Computed values

Within optB86b-vdW+U, GdSnO (P4/nmm, no. 129) is found to have a DOS near EF (about ±0.2 eV) of 0.203 states/eV per atom, a spin polarisation in the vicinity of the Fermi level of -0.11 % and a largest atomic spin magnetic moment of 6.851 μB.
CuAl3As2Te2 (P-4m2, no. 115) was studied in PET-OMat-S (machine-learned potential), where its mean atomic volume equals 25.7 A^3/atom.
Within DFT-PBEsol, chalcopyrite-type CuPN2 is found to have a median of the optical transition energies of 7.138 eV.
double perovskite Cs2AgAuCl6 (I4/mmm, no. 139) (+2.4% uniaxial strain parallel to [001]) was studied in rSCAN, where its electron band mass equals 0.34 m₀.
Within DFT (r2SCAN), Ga2Al6N6AsP (Cm, no. 8) (+3% [100] uniaxial strain, lateral dimensions fixed) is found to have a total energy per atom referenced to zero strain of 10.62 meV/atom and a longitudinal stress in uniaxial tension (+) or compression (−) of 8.789 GPa.
CuSn2Sb3 (Cc, no. 9) (at a pressure of 1 GPa) was studied in PET-OMat-S (machine-learned potential), where its mean atomic volume equals 32.0 A^3/atom.
RbCo2O3 (R-3m, no. 166) was studied in PBE+U, where its largest atomic spin magnetic moment equals 1.340 μB.
Mg2NiAg (Fm-3m) was studied in DFT (LDA), where its elastic tensor component C44 equals 71.19 GPa, its VRH Poisson's ratio equals 0.324, its speed of sound (longitudinal, polycrystalline) equals 5.018 km/s, its transverse sound velocity vt of the polycrystalline aggregate equals 2.558 km/s and its θD from elastic constants equals 345.3 K.
Within v2-sregTM, CrFePt6 (P4/mmm, no. 123) ((110) biaxial strain, ε = -0.8%) is found to have a magnetic moment per atom of 0.94 μB per atom.
YMnTiSn2 (I-4m2, no. 119) was studied in MACE-MPA-0 (machine-learned potential), where its mean atomic volume equals 22.0 A^3/atom.
Rh (Fm-3m, no. 225) (+2% [110] uniaxial strain, lateral dimensions fixed) was studied in DFT-PBEsol, where its DOS near EF (about ±0.2 eV) equals 1.339 states/eV per atom, its mean carrier speed at the Fermi energy equals 5.980 10⁵ m/s, its total energy per atom referenced to zero strain equals 8.944 meV/atom and its longitudinal stress in uniaxial tension (+) or compression (−) equals 10.07 GPa.
Ba4Pt (Pm-3m, no. 221) ((001) biaxial strain, ε = +1.5%) was studied in HISS, where its theoretical band gap Eg equals 0.00 eV.
C14H14N4O4 (P-1, no. 2) was studied in rVV10, where its mean atomic volume equals 9.2 A^3/atom. In the lab, it shows a volume of 9.93 Å³/atom (298 K, diffraction).
WMoO6 (P3m1, no. 156) (P3m1-type order, 67% pairs of dissimilar atoms) was studied in optB88-vdW (remark: doubtful: it includes the strain energy of another functional's geometry), where its E_form equals -2.25 eV/atom.
K2InBiCl6 (R3, no. 146) was studied in hybrid DFT (HSE06), where its theoretical Eg (direct) equals 3.288 eV.
Hf4ZrTiS2Se10 (P1, no. 1) ((001) biaxial strain, ε = +1%) was studied in r2SCAN+D3(BJ), where its unit cell dimension a equals 7.220 angstrom, its b-axis length equals 7.488 angstrom, its lattice parameter c equals 9.596 angstrom, its crystal density equals 6.404 g/cc, its mean nearest-neighbour (NN) spacing equals 2.589 angstrom and its min. Zr–1NN distance equals 2.667 angstrom.
Within DFT (r2SCAN), Co3Pt4Cu5 (P3m1, no. 156) (at the lattice parameters of Co3Ag4Cu5) is found to have a magnetic moment per atom of 0.51 μB per atom.
Within DFT (LDA), Mg3Hg3Se5Te (P3m1, no. 156) (at the lattice parameters of Cd3Hg3Se5Te) is found to have a theoretical band gap Eg of 0.00 eV.
Within DFT (r2SCAN), Pb3S2Te (P63mc) is found to have an E_form of -0.45 eV/atom.
Within r2SCAN+D3(BJ), WC-type MoP ((11-20) biaxial strain, ε = +2%) is found to have a mean atomic volume of 14.6 A^3/atom. In the lab, unstrained MoP (P-6m2) shows a volume of 14.35 Å³/atom (diffraction).
Within DFT (r2SCAN), HgZn5S5Se (P3m1) (-1.6% uniaxial strain along [0001]) is found to have a strong-absorption onset (α = 10 μm⁻¹) of 3.443 eV, a reflectance at 589 nm of 20.14 %, a RI at 589 nm of 2.623, an extinction coefficient k at 589 nm of 0.116, a RI at 193 nm of 2.429 and an extinction coefficient k at 193 nm of 1.848.
Within PBEsol+DMFT, γ′-TiCo3 (+0.75% uniaxial strain parallel to [111]) is found to have a theoretical band gap Eg of 0.00 eV.
InAl4As4Sb (R3m, no. 160) ((0001) biaxial strain, ε = -1%) was studied in DFT (r2SCAN), where its mh* (harmonic average over directions) equals 0.269 m₀, its total energy per atom referenced to zero strain equals 2.383 meV/atom and its ⟨σ∥⟩ (tension positive) equals -1.522 GPa.
Cu2GaAlO4 (P-3m1, no. 164) ((0001) biaxial strain, ε = +1.6%) was studied in DFT (LDA), where its theoretical Eg (direct) equals 2.043 eV.
Within PBEsol+DMFT, TaIrCo4 (F-43m) is found to have a largest screened d-shell local moment in the paramagnetic phase of 0.549 μB, a largest instantaneous d-shell magnetic moment of 1.526 μB and an effective mass enhancement of 1.736.
Within MGGAC, Ti3Pd3Si2Ge (P-6, no. 174) is found to have a theoretical band gap Eg of 0.00 eV.
Within DFT (r2SCAN), Cr3Sn (Pm-3n, no. 223) is found to have a DOS near EF (about ±0.2 eV) of 0.892 states/eV per atom, a shear modulus (VRH average) of 99.89 GPa, a Hill Young's modulus EH of 259.5 GPa, an elastic tensor component C11 of 370.4 GPa, an elastic tensor component C12 of 137.2 GPa and an elastic tensor component C44 of 90.07 GPa.
InMnGaF6 (P312, no. 149) was studied in DFT-PBEsol, where its electron band mass equals 0.51 m₀.
YHf4Fe5 (P4/mmm, no. 123) was studied in r2SCAN+rVV10, where its theoretical band gap Eg equals 0.00 eV.
Within DFT-PBEsol, BaNa2GeSSe3 (Cm, no. 8) is found to have a mean atomic volume of 25.7 A^3/atom.
CaPdInGe (R3m, no. 160) was studied in AM05, where its DOS near EF (about ±0.2 eV) equals 0.422 states/eV per atom and its mean carrier speed at the Fermi energy equals 6.435 10⁵ m/s.
Within DFT (r2SCAN), Nb2Se3 (P21/m, no. 11) ((100) biaxial strain, ε = +3.6%) is found to have a unit cell dimension a of 6.513 angstrom, a b-axis length of 3.596 angstrom, a lattice parameter c of 9.618 angstrom, a crystal density of 6.473 g/cc, a mean nearest-neighbour (NN) spacing of 2.584 angstrom and a min. Se–1NN distance of 2.518 angstrom. In the lab, Nb2Se3 (P21/m) shows a = 6.503, b = 3.434, c = 9.215 Å (diffraction, on the paper's own axes). In the lab, unstrained Nb2Se3 (Mo2S3 type, P21/m) shows a density of 7.012 g/cm³ (X-ray density, X-ray diffraction).